PtBi2 (P31m), -4.5% biaxial strain in the (0001) plane, other dimensions held | DFT (r2SCAN) | mean nearest-neighbor separation 2.771 Å | d_min(Bi–first shell) 2.746 Å | largest Bi–ligand distance in the first coordination shell 2.816 Å
monoclinic Ge6SiC5 (Cm, No. 8), under 12 GPa | GFN1-xTB (tight binding) | volume 13.0 Å^3/atom
rock-salt zirconium(IV) carbide (Fm-3m, No. 225) | DFT (PBE) | E_form -0.94 eV per atom; vs measured: formation enthalpy = -48.5 kcal/mol (298 K)
orthorhombic SnWO5 (Amm2, No. 38), (010) biaxial strain, ε = -1% | DFT (PBEsol) | a-axis length 3.770 Å | b-axis lattice constant 3.816 Å | unit-cell parameter c 13.42 Å | density 6.582 g/cm³ | mean nearest-neighbor separation 1.889 Å | d_min(O–first shell) 1.768 Å
beta-trisilicon tetranitride, +2% [0001] uniaxial strain | DFT (PBEsol) | calculated minimum direct band gap 4.068 eV; vs measured: unstrained Si3N4 (cubic spinel, Fd-3m): band gap = 4.8 eV (powder, soft X-ray absorption and emission spectroscopy)
Sn2SiGeO8 (Immm) | DFT (PBEsol) | largest O–ligand distance in the first coordination shell 2.081 Å
tetragonal Al4P3As (I-42m, No. 121) | GFN1-xTB (tight binding) | minimum optical phonon frequency ω_min at the Γ point (imaginary modes negative) 100.7 1/cm
2H-carborundum, (0001) biaxial strain, ε = -1.5% | DFT (r2SCAN) | a-axis length 3.029 Å | unit-cell parameter c 5.062 Å | density 3.311 g/cm³ | mean nearest-neighbor separation 1.862 Å | d_min(C–first shell) 1.862 Å | largest C–ligand distance in the first coordination shell 1.893 Å; vs measured: unstrained SiC (2H wurtzite, P63mc): density = 3.2 g/cm³ (single crystal, X-ray density, X-ray diffraction); unstrained SiC (2H, P63mc): a = 3.08 Å (approximate value)
Zn2Sc2O5 (P63/mmc) | SevenNet-0 (machine-learned potential) | volume 12.7 Å^3/atom
B20 manganese silicide (P213, No. 198), (001) biaxial strain, ε = +0.5% | DFT (LDA) | average DOS within approximately ±0.2 eV of the Fermi level 0.857 states/eV per atom | spin polarization near the Fermi level -23.03 % | maximum local spin moment 0.821 μB; vs measured: unstrained MnSi (cubic B20, P213): ordered moment = 0.4 μB (for Mn, helimagnetic ordered state)
CaPbTi2O5S (Amm2) | HSEsol | calculated minimum direct band gap 2.948 eV
HfSeTe, 2D slab | DFT (LDA) | work function φ 5.03 eV